Task: estimate the AM05 result for Sn₂SiGeO₈ (Pmmm) (biaxially strained by +1% in the (001) plane).
Answer: mean atomic volume 11.0 Å³/atom

Q: What does GLLB-SC give for TlBiS2 (R-3m)?
A: The harmonic mean of the directional hole effective masses is 0.280 m₀.

Measurements on MgSiN2 (Pna21) find a band gap of 5.6 eV (X-ray emission and absorption).
Q: What does LDA give for MgSiN₂ (magnesium silicon nitride) (R3m)?
A: The computed energy gap is 1.65 eV.

Q: What does PBEsol give for NbSnSr₂O₆ (P4/mmm) (remark: doubtful: it includes the strain energy of another functional's geometry)?
A: The heat of formation is -2.58 eV per atom.

Q: What does PBE give for ZnPbSeTe (R3m)?
A: The crystal density is 5.728 g/cm3, the nearest-neighbor distance averaged over all atoms is 2.674 angstrom, the lattice parameter along the a axis is 4.412 angstrom, the unit-cell edge length c is 24.72 angstrom and the average of the 4 shortest interatomic distances from the Pb site is 3.045 angstrom.

Q: What does PBE give for Ga₂MgAs₂ (R3̄m) (remark: without LO-TO splitting)?
A: The highest-frequency Γ mode without LO–TO splitting is 257 cm-1.

Experimentally, unstrained C (P63/mmc) has a volume of 5.56 Å³/atom (diffraction).
Q: What does LCBOP (force field) give for hexagonal diamond (carbon) (biaxially strained by +2% in the (0001) plane)?
A: The mean atomic volume is 5.9 Å³/atom.

Q: What does r2SCAN give for RhLaAs (I4₁md) (+3% strain along [110], no Poisson relaxation)?
A: The nearest-neighbor distance averaged over all atoms is 2.717 angstrom, the shortest La–neighbor distance in the first coordination shell is 3.200 angstrom and the maximum first-shell bond length around lanthanum is 3.326 angstrom.

Q: What does PBE give for Hg₃Sb (Pmmm) (at p = 4 GPa)?
A: The computed energy gap is 0.00 eV.

Task: estimate the PBEsol result for ordered Sn₀.₂₅Si₀.₇₅O₂ (P3m1).
Answer: harmonic mean of the directional hole effective masses 2.146 m₀

Task: estimate the PBE result for NaLaTi₂O₆ (sodium lanthanum titanate) (I4̄2m).
Answer: heat of formation -3.05 eV per atom

Task: estimate the HSE06 result for Ba2ZrTiO6 (P4/mmm) (+4.5% uniaxial strain along [001]).
Answer: computed minimum direct energy gap 3.812 eV